Relaxed structures from a DFT study of Bi on Mg's site in MgF2 (P42/mnm)

They can include metastable forms and reference structures, such as a clean host or a free molecule. Learned potentials proposed many of the starting structures, and made any amorphous part.

A periodic cell (BiF128Mg63, charge +1), relaxed in r2SCAN with forces of up to 0.12 eV/Å left:
192
Lattice="-9.2388 -9.2388 0 9.2388 -9.2388 0 0 -9.2388 12.1788" pbc="T T T"
Bi -0.03 -18.446 0.003
F -1.332 -15.375 0.001
Mg 0.016 -13.872 0
F -3.223 -12.466 0
F 1.413 -12.48 0
F 3.234 -10.655 0
F -6.11 -10.579 0.001
F -1.398 -10.647 0
Mg 4.625 -9.258 0
Mg -4.618 -9.227 0
Mg 0.002 -9.242 0
F 6.132 -7.912 0
F -3.228 -7.828 0
F 1.404 -7.838 0.001
F -7.672 -7.704 -0.001
F -5.981 -5.984 0
F -1.408 -6.006 0
F 3.225 -6.014 0
Mg -4.618 -4.623 0
Mg -0.01 -4.615 0
Mg 4.614 -4.614 0
F -3.257 -3.26 0
F 1.339 -3.119 0
F -1.548 -1.563 0.001
F -3.724 -14.757 1.507
F 0.921 -14.782 1.534
F -5.521 -12.957 1.512
F -0.922 -12.983 1.508
F 3.715 -12.957 1.538
Mg -2.307 -11.553 1.516
Mg 2.313 -11.556 1.52
F -3.73 -10.165 1.51
F 0.916 -10.157 1.506
F 5.534 -10.164 1.535
F -5.523 -8.318 1.536
F -0.912 -8.327 1.506
F 3.738 -8.317 1.507
Mg -2.308 -6.927 1.521
Mg 2.312 -6.929 1.516
F -3.712 -5.527 1.538
F 0.927 -5.503 1.51
F -0.921 -3.71 1.535
Mg -2.367 -16.115 1.572
Mg 2.405 -16.085 1.582
Mg -6.881 -11.593 1.563
Mg 6.839 -11.645 1.583
F -0.972 -17.506 1.808
F -8.282 -10.194 1.761
F 1.41 -17.078 3.047
F -3.221 -12.465 3.033
F 1.403 -12.47 3.033
F -1.399 -10.645 3.026
F 3.227 -10.645 3.034
F 7.835 -10.649 3.046
Mg 0.002 -9.241 3.011
F -3.222 -7.839 3.035
F 1.404 -7.838 3.026
F -1.398 -6.013 3.035
F 3.225 -6.017 3.033
F -3.254 -17.053 3.073
F -1.429 -15.227 3.073
F 3.237 -15.245 3.106
Mg -4.619 -13.858 3.058
Mg -0.002 -13.855 3.054
Mg 4.62 -13.862 3.07
F -7.816 -12.482 3.068
F 6.003 -12.478 3.108
F -5.993 -10.66 3.069
Mg -4.606 -9.246 3.054
Mg 4.611 -9.238 3.053
Mg 0.007 -4.628 3.053
Mg 0.004 -18.484 3.24
F 0.917 -10.156 4.519
F -0.912 -8.325 4.519
F 3.701 -17.58 4.568
Mg -2.323 -16.157 4.601
Mg 2.308 -16.176 4.603
F -3.713 -14.765 4.57
F 0.902 -14.785 4.567
F 5.532 -14.773 4.577
F -5.523 -12.953 4.57
F -0.904 -12.943 4.568
F 3.708 -12.95 4.576
F 8.341 -12.937 4.568
Mg -6.913 -11.564 4.599
Mg -2.307 -11.553 4.552
Mg 2.314 -11.555 4.553
Mg 6.935 -11.547 4.603
F -3.699 -10.15 4.568
F 5.543 -10.142 4.567
F 3.703 -8.335 4.568
Mg -2.31 -6.928 4.553
Mg 2.313 -6.93 4.552
F 0.911 -5.537 4.567
F 0.923 -19.404 4.667
F -0.921 -17.56 4.667
Mg 0.002 -9.241 6.002
F -1.395 -19.876 6.115
F -3.228 -17.075 6.11
F 1.396 -17.085 6.114
F -6.018 -15.261 6.074
F -1.403 -15.25 6.109
F 3.219 -15.261 6.106
Mg -4.617 -13.86 6.09
Mg 0.002 -13.861 6.09
Mg 4.62 -13.86 6.089
F -7.831 -12.472 6.108
F -3.216 -12.46 6.074
F 1.408 -12.471 6.072
F 6.021 -12.46 6.105
F -6.006 -10.648 6.109
F -1.393 -10.636 6.065
F 3.232 -10.648 6.071
Mg -4.617 -9.242 6.09
Mg 4.622 -9.242 6.09
F -3.228 -7.836 6.069
F 1.399 -7.846 6.064
F -1.404 -6.01 6.07
Mg 0.002 -4.622 6.089
Mg 0.001 -18.48 6.178
F 0.925 -10.162 7.513
F -0.919 -8.318 7.512
F -0.905 -22.183 7.611
Mg -2.309 -20.793 7.628
Mg 2.314 -20.794 7.626
F -3.701 -19.39 7.612
F -5.537 -17.579 7.611
F 3.702 -17.574 7.61
Mg -6.93 -16.175 7.576
Mg -2.31 -16.167 7.626
Mg 2.312 -16.169 7.628
Mg 6.915 -16.156 7.578
F -8.338 -14.786 7.612
F -3.705 -14.772 7.603
F 0.91 -14.776 7.613
F 5.524 -14.766 7.609
F 3.714 -12.954 7.61
F -5.53 -12.949 7.603
F -0.898 -12.938 7.612
Mg 2.326 -11.563 7.581
Mg -2.303 -11.546 7.577
F -3.695 -10.141 7.612
F 0.917 -19.396 7.66
F -0.913 -17.565 7.661
Mg 0.005 -9.242 8.94
Mg -0.002 -23.094 9.125
F -3.221 -21.705 9.147
F 1.403 -21.709 9.145
F 3.226 -19.883 9.146
Mg -4.606 -18.484 9.126
Mg 4.611 -18.477 9.125
F -7.827 -17.076 9.132
F -3.222 -17.078 9.144
F 5.985 -17.052 9.106
F -1.398 -15.253 9.145
F 3.224 -15.257 9.147
F -6.001 -15.244 9.073
F 7.81 -15.226 9.106
Mg -4.617 -13.861 9.109
Mg 0.006 -13.866 9.127
Mg 4.619 -13.859 9.121
F -3.235 -12.477 9.071
F 1.421 -12.479 9.112
F 3.245 -10.659 9.111
F -1.402 -10.647 9.134
F -1.399 -19.885 9.153
Mg 0.002 -18.481 9.169
F 1.404 -17.078 9.154
F 8.268 -17.505 10.372
F 0.957 -10.191 10.42
F 0.922 -24.021 10.644
F 3.716 -22.196 10.641
F 5.534 -19.402 10.644
F -5.522 -17.556 10.643
Mg -6.833 -16.084 10.596
Mg 6.872 -16.115 10.608
F -3.712 -14.765 10.641
F -0.921 -12.949 10.645
Mg -2.399 -11.644 10.596
Mg 2.358 -11.592 10.617
F -0.923 -22.222 10.672
Mg -2.308 -20.793 10.664
Mg 2.313 -20.795 10.659
F -3.73 -19.404 10.669
F 0.917 -19.396 10.673
F -0.911 -17.566 10.673
F 3.739 -17.556 10.672
Mg -2.308 -16.167 10.659
Mg 2.312 -16.169 10.664
F 5.515 -14.757 10.672
F 0.926 -14.742 10.669
F 3.718 -12.957 10.667

A periodic cell (BiF128Mg63, charge +1), relaxed in r2SCAN with forces of up to 0.16 eV/Å left:
192
Lattice="-9.2388 -9.2388 0 9.2388 -9.2388 0 0 -9.2388 12.1788" pbc="T T T"
Bi -0.185 -18.272 0.01
F -1.295 -15.44 0.004
Mg 0.031 -13.888 0.006
Mg -4.657 -13.819 0.005
F -3.228 -12.46 0.006
F 1.42 -12.492 0.005
F -1.386 -10.658 0.005
F 3.248 -10.664 0.006
F -6.079 -10.592 0.006
Mg 4.638 -9.27 0.005
Mg -4.602 -9.239 0.006
Mg 0.011 -9.248 0.005
F 6.168 -7.929 0.004
F -7.622 -7.769 0.004
F -3.212 -7.841 0.006
F 1.415 -7.846 0.006
F -5.979 -5.985 0.006
F -1.393 -6.02 0.006
F 3.224 -6.01 0.005
Mg -4.605 -4.624 0.005
Mg 0.004 -4.627 0.006
F -3.244 -3.25 0.005
F 1.361 -3.155 0.005
F -1.473 -1.579 0.006
F 0.924 -14.811 1.536
F -3.733 -14.738 1.496
F -0.918 -13.001 1.504
F 3.724 -12.961 1.541
F -5.537 -12.938 1.534
Mg -6.911 -11.561 1.55
Mg -2.299 -11.561 1.521
Mg 2.322 -11.564 1.524
F -3.715 -10.17 1.522
F 0.927 -10.166 1.51
F 5.565 -10.159 1.54
F -5.493 -8.317 1.541
F -0.901 -8.336 1.513
F 3.749 -8.325 1.506
Mg -2.298 -6.935 1.525
Mg 2.321 -6.934 1.522
F -3.701 -5.532 1.54
F 0.933 -5.516 1.523
F -0.917 -3.732 1.538
Mg -2.392 -16.097 1.599
Mg 2.423 -16.104 1.585
Mg 6.87 -11.647 1.585
F -8.337 -10.143 1.646
F -1.022 -17.485 1.915
F 1.426 -17.096 3.048
F -3.214 -12.47 3.038
F 1.408 -12.48 3.035
F -1.386 -10.656 3.03
F 3.236 -10.65 3.036
Mg 0.012 -9.248 3.015
F -3.212 -7.846 3.041
F 1.416 -7.848 3.031
F -1.39 -6.022 3.041
F 3.234 -6.022 3.039
F -3.289 -17.025 3.092
F -1.448 -15.202 3.087
F 3.243 -15.25 3.11
Mg -4.622 -13.852 3.063
Mg 0.004 -13.864 3.058
Mg 4.63 -13.866 3.072
F -7.839 -12.45 3.062
F 6.012 -12.479 3.105
F 7.857 -10.67 3.057
F -6.023 -10.637 3.062
Mg -4.6 -9.251 3.058
Mg 4.616 -9.242 3.06
Mg 0.012 -4.631 3.058
Mg 0.019 -18.501 3.238
F 0.924 -10.162 4.525
F -0.905 -8.332 4.521
F 3.711 -17.583 4.575
Mg -2.319 -16.16 4.611
Mg 2.314 -16.184 4.606
F -3.712 -14.761 4.579
F 0.907 -14.794 4.57
F 5.539 -14.776 4.581
F -5.525 -12.951 4.573
F 3.714 -12.954 4.577
F 8.343 -12.95 4.577
F -0.892 -12.945 4.574
Mg -6.912 -11.565 4.599
Mg -2.3 -11.559 4.556
Mg 2.32 -11.56 4.559
Mg 6.941 -11.555 4.607
F -3.699 -10.161 4.57
F 5.553 -10.145 4.57
F 3.702 -8.347 4.578
Mg -2.304 -6.934 4.556
Mg 2.321 -6.935 4.558
F 0.923 -5.535 4.569
F 0.929 -19.408 4.672
F -0.914 -17.568 4.672
Mg 0.006 -9.243 6.007
F -1.391 -19.882 6.121
Mg -4.61 -18.488 6.095
F -3.223 -17.079 6.118
F 1.401 -17.088 6.119
F -6.013 -15.264 6.081
F -1.395 -15.256 6.116
F 3.223 -15.265 6.109
Mg -9.229 -13.868 6.095
Mg -4.615 -13.861 6.097
Mg 0.011 -13.868 6.095
Mg 4.621 -13.862 6.092
F -7.824 -12.479 6.113
F -3.213 -12.462 6.079
F 1.416 -12.477 6.078
F 6.023 -12.463 6.109
F -6 -10.656 6.112
F 3.24 -10.655 6.078
F -1.387 -10.642 6.069
Mg -4.611 -9.25 6.094
F -3.224 -7.841 6.072
F 1.404 -7.849 6.07
F -1.398 -6.017 6.072
Mg 0.003 -18.483 6.181
F 0.934 -10.164 7.517
F -0.912 -8.325 7.515
F -0.894 -22.185 7.616
Mg -2.303 -20.8 7.633
Mg 2.319 -20.8 7.631
F -3.7 -19.401 7.621
F -5.528 -17.583 7.615
F 3.699 -17.588 7.612
Mg -6.924 -16.182 7.583
Mg -2.302 -16.171 7.634
Mg 2.319 -16.175 7.633
Mg 6.918 -16.16 7.578
F -8.334 -14.794 7.62
F -3.698 -14.774 7.609
F 0.924 -14.775 7.622
F 5.524 -14.761 7.61
F -5.523 -12.952 7.613
F -0.896 -12.95 7.613
F 3.712 -12.952 7.618
Mg -2.296 -11.554 7.582
Mg 2.328 -11.563 7.591
F -3.686 -10.145 7.619
F 0.922 -19.402 7.663
F -0.906 -17.572 7.668
Mg 0.02 -9.26 8.949
Mg 0.002 -23.103 9.132
Mg -4.6 -18.488 9.133
Mg 4.615 -18.483 9.13
F -7.812 -17.094 9.142
F -3.212 -17.084 9.148
F 5.948 -17.026 9.095
F -1.389 -15.26 9.15
F -5.995 -15.248 9.079
F 7.79 -15.203 9.101
Mg -4.607 -13.865 9.118
Mg 0.012 -13.869 9.133
Mg 4.614 -13.853 9.127
F -3.225 -12.478 9.084
F 1.398 -12.448 9.128
F -1.379 -10.67 9.133
F 3.215 -10.634 9.129
F -3.216 -21.71 9.152
F 1.407 -21.719 9.154
F -1.387 -19.897 9.16
F 3.234 -19.889 9.153
Mg 0.01 -18.489 9.174
F 1.415 -17.088 9.159
F 3.233 -15.263 9.152
F 8.214 -17.485 10.27
F 0.901 -10.139 10.546
F 3.724 -22.2 10.649
F 5.566 -19.397 10.65
F -5.494 -17.555 10.649
Mg -6.815 -16.103 10.605
Mg 6.845 -16.098 10.588
Mg -2.368 -11.646 10.605
Mg 2.327 -11.56 10.641
F 0.924 -24.049 10.653
F -0.918 -22.239 10.687
Mg -2.301 -20.801 10.669
Mg 2.321 -20.803 10.665
F -3.716 -19.408 10.668
F 0.926 -19.404 10.679
F -0.902 -17.576 10.677
F 3.749 -17.564 10.683
Mg -2.298 -16.175 10.665
Mg 2.32 -16.174 10.669
F -3.701 -14.771 10.65
F 0.933 -14.755 10.668
F 5.505 -14.738 10.693
F -0.916 -12.97 10.653
F 3.701 -12.937 10.656

A periodic cell (BiF52Mg25, charge -1), relaxed in r2SCAN with forces of up to 0.24 eV/Å left:
78
Lattice="9.2388 0 -3.0447 0 4.6194 -9.1341 4.6194 9.2388 0" pbc="T T T"
F 8.318 10.095 -10.68
F 10.215 12.978 -10.702
Mg 6.957 6.93 -10.631
F 10.182 8.381 -10.574
Mg 11.524 11.492 -10.609
F 8.381 5.726 -10.221
F 1.427 6.45 -9.154
F 3.307 7.892 -9.15
Mg 4.638 9.281 -9.166
F 6.057 10.605 -9.16
F 8.122 12.252 -9.184
F 7.658 3.307 -9.06
Mg 4.646 4.604 -9.144
F 5.991 6.042 -9.107
F 7.764 7.942 -9.083
Mg 9.193 9.273 -9.105
F 10.6 10.636 -9.099
Bi 4.989 13.68 -9.106
Mg 9.172 4.626 -8.917
F 12.961 10.219 -7.764
F 5.495 3.74 -7.579
F 3.715 5.564 -7.633
Mg 11.533 6.922 -7.615
Mg 2.377 7.023 -7.579
Mg 6.914 6.956 -7.6
F 5.518 8.322 -7.643
F 10.115 8.311 -7.619
F 3.681 10.071 -7.58
F 8.319 10.158 -7.575
Mg 6.928 11.608 -7.639
Mg 11.499 11.568 -7.582
F 8.331 5.607 -7.482
F 5.272 12.545 -7.011
F 3.208 3.256 -6.086
F 7.733 3.361 -6.12
Mg 4.606 4.649 -6.092
F 1.476 5.963 -6.077
F 6.01 6.037 -6.082
F 10.619 6.016 -6.105
F 7.838 7.851 -6.065
F 12.376 7.868 -6.136
Mg 4.667 9.236 -6.14
Mg 9.233 9.237 -6.083
F 6.167 10.486 -6.061
F 10.57 10.668 -6.112
Mg 9.209 4.637 -6.021
F 3.249 7.846 -6.048
F 12.938 10.39 -5.076
F 5.524 8.298 -4.653
Mg 2.322 2.296 -4.594
Mg 6.928 2.321 -4.587
F 5.521 3.702 -4.597
F 10.202 3.777 -4.593
F 3.733 5.553 -4.556
Mg 6.941 6.927 -4.557
Mg 11.53 6.873 -4.592
F 10.18 8.326 -4.565
F 8.34 5.536 -4.526
F 8.38 10.161 -4.548
F 0.893 3.685 -4.425
Mg 4.575 9.275 -3.237
F 1.487 1.37 -3.06
F 3.275 3.223 -3.109
F 7.858 3.197 -3.05
Mg 4.673 4.608 -3.076
F 6.119 5.915 -3.083
F 7.898 7.835 -3.064
F 6.04 1.421 -3.041
Mg 9.252 4.567 -3.022
F 10.574 5.992 -3.034
F 12.544 7.37 -3.037
Mg 9.277 9.25 -3.048
F 5.466 8.095 -2.035
Mg 2.396 2.404 -1.581
F 3.7 5.463 -1.612
F 3.724 0.917 -1.518
F 5.543 3.697 -1.541
Mg 6.985 6.924 -1.541

A periodic cell (BiF52Mg25, charge -3), relaxed in r2SCAN with forces of up to 0.22 eV/Å left:
78
Lattice="9.2388 0 -3.0447 0 4.6194 -9.1341 4.6194 9.2388 0" pbc="T T T"
F 6.566 4.875 -11.129
Mg 6.864 6.808 -10.721
F 10.212 8.294 -10.66
F 8.399 10.089 -10.684
Mg 11.546 11.433 -10.634
F 9.804 12.406 -10.529
F 8.518 6.084 -10.161
Mg 4.66 4.536 -9.18
Mg 9.283 4.625 -9.222
F 1.607 6.039 -9.199
F 3.302 7.854 -9.168
Mg 9.266 9.161 -9.155
F 7.68 8.067 -9.069
Mg 4.668 9.246 -9.137
F 10.737 10.476 -9.075
F 6.09 10.61 -9.13
F 7.797 12.46 -9.094
F 12.428 12.468 -9.062
F 5.957 6.048 -9.033
F 5.513 3.634 -7.666
Mg 2.327 6.839 -7.652
Mg 6.991 6.934 -7.652
F 13.028 10.131 -7.693
F 3.773 5.489 -7.624
F 8.443 5.602 -7.593
F 5.551 8.307 -7.602
F 10.149 8.258 -7.617
F 3.725 10.034 -7.57
F 8.435 10.145 -7.633
Mg 7.035 11.492 -7.58
Mg 11.608 11.51 -7.608
F 1.408 3.721 -7.1
F 7.665 3.516 -6.245
Mg 4.682 4.618 -6.14
Mg 9.279 4.606 -6.129
F 6.064 6.048 -6.126
F 10.718 5.974 -6.114
F 3.277 7.787 -6.13
F 7.86 7.836 -6.119
Mg 4.678 9.173 -6.084
Mg 9.272 9.226 -6.101
F 6.136 10.515 -6.092
F 10.662 10.63 -6.134
F 3.515 3.043 -5.993
F 1.535 6.003 -6.04
F 8.549 1.543 -5.203
Mg 6.986 2.432 -4.673
F 5.68 3.903 -4.652
Mg 2.388 2.265 -4.595
F 10.206 3.689 -4.63
F 3.773 5.501 -4.586
F 8.402 5.516 -4.581
Mg 2.373 6.902 -4.601
Mg 6.989 6.92 -4.575
Mg 11.595 6.901 -4.599
F 10.098 8.219 -4.647
F 5.565 8.275 -4.575
F 8.341 10.031 -4.589
F 0.934 3.631 -4.516
F 5.709 1.809 -3.388
F 3.261 7.827 -3.193
F 3.278 3.216 -3.075
F 7.837 3.224 -3.057
Mg 9.29 4.521 -3.071
Mg 4.717 4.569 -3.081
F 6.149 5.937 -3.06
F 10.694 5.867 -3.096
F 7.928 7.815 -3.106
F 6.235 10.522 -3.105
Bi 13.102 8.679 -3.041
Mg 9.45 9.214 -3.042
Mg 4.666 9.257 -2.993
F 5.644 8.158 -1.733
F 3.863 0.878 -1.564
Mg 2.381 2.255 -1.559
F 3.783 5.485 -1.597
F 5.559 3.687 -1.517
Mg 7.065 6.912 -1.543

A periodic cell (BiF128Mg63, charge -3), relaxed in r2SCAN:
192
Lattice="-9.2388 -9.2388 0 9.2388 -9.2388 0 0 -9.2388 12.1788" pbc="T T T"
F -1.461 -15.194 0.005
Mg 0.021 -13.894 0.01
F -3.22 -12.453 0.011
F 1.421 -12.455 0.003
Bi 8.373 -9.744 0.027
Mg 0.012 -9.256 0.002
Mg -4.635 -9.228 0.007
Mg 4.766 -9.232 0.033
F -3.194 -7.854 0.003
F 1.4 -7.856 0.013
F -5.997 -6.008 0.001
Mg -4.635 -4.652 0.004
Mg -0.014 -4.599 0.013
F 1.43 -3.247 0.031
F 6.454 -8.959 1.139
Mg -2.413 -16.264 1.48
Mg 2.259 -16.239 1.533
F -3.735 -14.785 1.539
F 0.931 -14.741 1.549
F -5.486 -13.008 1.517
F 3.692 -12.995 1.541
F -0.875 -12.903 1.503
Mg -2.302 -11.558 1.519
Mg 2.365 -11.531 1.532
F 0.901 -10.168 1.522
F -3.667 -10.138 1.512
F 3.748 -8.362 1.529
F -0.897 -8.34 1.525
Mg 2.349 -6.959 1.52
Mg -2.294 -6.939 1.529
F -3.702 -5.567 1.533
F 0.925 -5.578 1.517
Mg -6.828 -11.597 1.554
Mg 6.892 -11.64 1.57
F -5.464 -8.325 1.56
F -0.945 -3.852 1.591
F 5.114 -10.701 1.691
F -7.846 -10.135 2.014
F -0.787 -16.969 2.115
Mg 0.019 -18.469 2.956
Mg -0.027 -13.865 3.042
Mg 4.615 -13.892 3.043
F 1.398 -12.469 3.049
F -1.399 -10.635 3.037
Mg 0.013 -9.256 3.049
Mg 4.659 -9.317 3.028
F 1.414 -7.864 3.041
F 3.23 -15.262 3.057
Mg -4.587 -13.89 3.077
F -7.754 -12.579 3.07
F 6.091 -12.613 3.147
F -3.211 -12.456 3.055
F -5.752 -10.824 3.137
F 3.085 -10.573 3.127
Mg -4.596 -9.26 3.058
F -3.192 -7.86 3.053
F -1.376 -6.065 3.072
F 3.222 -6.04 3.055
Mg 0.037 -4.667 3.065
F 1.501 -17.082 3.15
F -3.36 -16.999 3.192
F -1.614 -14.953 3.171
F 7.787 -10.64 3.167
Mg -6.918 -11.552 4.545
F 0.919 -19.424 4.639
F 3.748 -17.571 4.589
Mg -2.279 -16.153 4.551
Mg 2.328 -16.164 4.586
F -3.75 -14.783 4.645
F 0.902 -14.766 4.578
F 5.501 -14.816 4.58
F -5.536 -12.997 4.602
F 8.382 -12.968 4.591
F -0.851 -12.874 4.602
F 3.709 -12.942 4.56
Mg -2.299 -11.553 4.563
Mg 2.277 -11.562 4.588
Mg 6.95 -11.585 4.605
F 0.868 -10.177 4.589
F 5.501 -10.22 4.596
F -3.643 -10.117 4.599
F 3.697 -8.372 4.58
F -0.9 -8.336 4.562
Mg 2.336 -6.966 4.57
Mg -2.308 -6.947 4.58
F 0.918 -5.589 4.593
F -0.9 -17.555 4.651
F -1.41 -19.87 6.114
Mg 0.009 -18.481 6.079
F -3.207 -17.089 6.098
F 1.419 -17.08 6.117
F 6.018 -17.074 6.094
F -6.033 -15.273 6.108
F -1.406 -15.242 6.112
F 3.196 -15.235 6.095
F 7.825 -15.23 6.073
Mg -9.212 -13.874 6.101
Mg -4.636 -13.872 6.115
Mg -0.001 -13.863 6.088
Mg 4.607 -13.852 6.069
F -7.794 -12.498 6.089
F -3.229 -12.473 6.075
F 1.408 -12.477 6.113
F 6.04 -12.491 6.117
F -6.001 -10.653 6.09
F -1.413 -10.648 6.078
F 3.206 -10.641 6.104
Mg -0.008 -9.253 6.103
Mg 4.633 -9.25 6.076
Mg -4.609 -9.244 6.097
F 1.418 -7.868 6.08
F -0.922 -8.304 7.514
F -0.823 -22.092 7.575
Mg -2.289 -20.776 7.616
Mg 2.307 -20.793 7.599
F -3.692 -19.388 7.602
F 0.905 -19.397 7.614
F -5.476 -17.564 7.59
F -0.901 -17.573 7.622
F 3.692 -17.566 7.595
Mg -6.917 -16.198 7.614
Mg -2.309 -16.183 7.602
Mg 2.313 -16.164 7.619
Mg 6.932 -16.143 7.612
F -8.343 -14.8 7.628
F -3.719 -14.789 7.628
F 0.902 -14.788 7.606
F 5.447 -14.783 7.561
F -5.531 -12.958 7.626
F -0.915 -12.976 7.602
F 3.7 -12.924 7.575
Mg -2.329 -11.568 7.582
Mg 2.289 -11.527 7.632
F -3.741 -10.163 7.607
F 0.896 -10.155 7.599
F 7.617 -14.898 8.96
F -1.416 -10.652 8.986
Mg -0.007 -23.073 9.132
F 1.409 -21.691 9.132
F -3.238 -21.641 9.102
F -1.397 -19.868 9.148
F 3.186 -19.869 9.093
Mg -4.61 -18.486 9.13
Mg 0.006 -18.48 9.132
Mg 4.596 -18.456 9.136
F -7.672 -17.193 9.076
F -3.191 -17.102 9.128
F 1.382 -17.067 9.128
F 5.955 -17.019 9.077
F -6.025 -15.255 9.131
F -1.392 -15.284 9.126
F 3.21 -15.247 9.136
Mg -4.63 -13.876 9.149
Mg 0.007 -13.875 9.13
Mg 4.599 -13.815 9.089
F -3.228 -12.497 9.099
F 1.454 -12.541 9.112
F 3.281 -10.68 9.121
Mg -0.042 -9.195 9.195
F 8.502 -16.871 9.996
F 0.958 -10.284 10.463
F 0.931 -23.964 10.627
F 5.374 -19.473 10.603
F 0.899 -19.395 10.646
F -5.46 -17.553 10.639
F 3.614 -17.626 10.624
Mg 6.934 -16.014 10.564
F -3.718 -14.81 10.641
F 5.573 -14.575 10.564
F -0.917 -13.005 10.615
Mg -2.337 -11.544 10.624
F -0.887 -22.151 10.673
F 3.714 -22.185 10.652
Mg -2.317 -20.798 10.661
Mg 2.332 -20.77 10.66
F -3.687 -19.382 10.66
F -0.897 -17.571 10.66
Mg -6.964 -16.214 10.66
Mg -2.305 -16.179 10.656
Mg 2.313 -16.184 10.663
F 0.905 -14.792 10.668
F 3.698 -12.96 10.656
Mg 2.325 -11.568 10.666
F 5.657 -16.667 11.848
F -3.213 -12.586 12.148
F -5.946 -19.932 12.171
F -1.401 -19.869 12.173
F 3.178 -19.828 12.162
F -7.688 -17.055 12.17
F -1.386 -15.285 12.175
F 3.206 -15.261 12.168
Mg 4.652 -13.908 12.162

A periodic cell (BiF52Mg25, charge -3), relaxed in r2SCAN with forces of up to 0.18 eV/Å left:
78
Lattice="9.2388 0 -3.0447 0 4.6194 -9.1341 4.6194 9.2388 0" pbc="T T T"
F 9.31 7.466 -11.068
Mg 7.017 7.004 -10.683
F 8.399 10.024 -10.662
Mg 11.57 11.452 -10.613
F 10.165 12.919 -10.622
F 10.934 8.788 -10.222
F 7.873 5.458 -10.109
Mg 9.266 4.549 -9.234
Bi 0.577 5.43 -9.166
F 3.301 7.826 -9.153
F 6.107 10.554 -9.185
Mg 4.615 4.654 -9.138
F 5.803 6.202 -9.091
Mg 4.661 9.222 -9.112
Mg 9.381 9.164 -9.145
F 12.48 12.347 -9.06
F 7.91 12.385 -9.12
F 10.637 6.068 -9.012
F 7.834 7.896 -9.046
F 10.486 10.823 -9.032
F 8.345 10.019 -7.657
F 12.944 10.076 -7.699
F 5.63 3.839 -7.635
F 3.749 5.513 -7.551
F 8.333 5.495 -7.552
Mg 6.938 6.868 -7.638
F 5.586 8.313 -7.592
F 3.845 10.126 -7.564
Mg 6.997 11.408 -7.617
Mg 11.555 11.538 -7.586
Mg 2.362 6.98 -7.544
F 10.278 8.347 -7.538
F 5.551 12.451 -7.163
F 10.332 10.858 -6.212
F 3.336 3.121 -6.125
F 7.851 3.203 -6.09
Mg 4.645 4.597 -6.105
Mg 9.266 4.604 -6.118
F 6.04 6.013 -6.054
F 10.65 6.019 -6.078
F 7.877 7.8 -6.098
Mg 4.704 9.171 -6.054
Mg 9.256 9.226 -6.092
F 3.488 7.628 -5.968
F 6.251 10.371 -6.031
F 12.278 9.884 -5.229
Mg 6.847 2.232 -4.637
Mg 2.364 2.29 -4.631
F 5.48 3.679 -4.614
F 10.249 3.799 -4.644
F 3.699 5.402 -4.554
F 8.36 5.511 -4.604
Mg 6.984 6.906 -4.562
F 10.161 8.272 -4.606
F 0.978 3.715 -4.544
Mg 2.387 6.878 -4.523
Mg 11.591 6.883 -4.536
F 5.604 8.283 -4.512
F 8.4 10.097 -4.526
F 7.523 3.414 -3.257
F 6.048 10.626 -3.218
F 3.285 3.164 -3.074
Mg 9.222 4.47 -3.082
Mg 4.671 4.575 -3.05
F 6.096 5.938 -3.067
F 10.566 5.927 -3.05
F 7.979 7.728 -3.059
F 6.016 1.405 -3.035
F 3.395 7.596 -3.047
F 12.378 7.621 -3.005
Mg 4.62 9.216 -2.988
Mg 9.346 9.172 -3.042
F 5.721 8.224 -1.704
F 3.752 0.86 -1.604
Mg 2.338 2.285 -1.575
F 5.564 3.719 -1.519
F 3.725 5.431 -1.53
Mg 7.033 6.852 -1.536
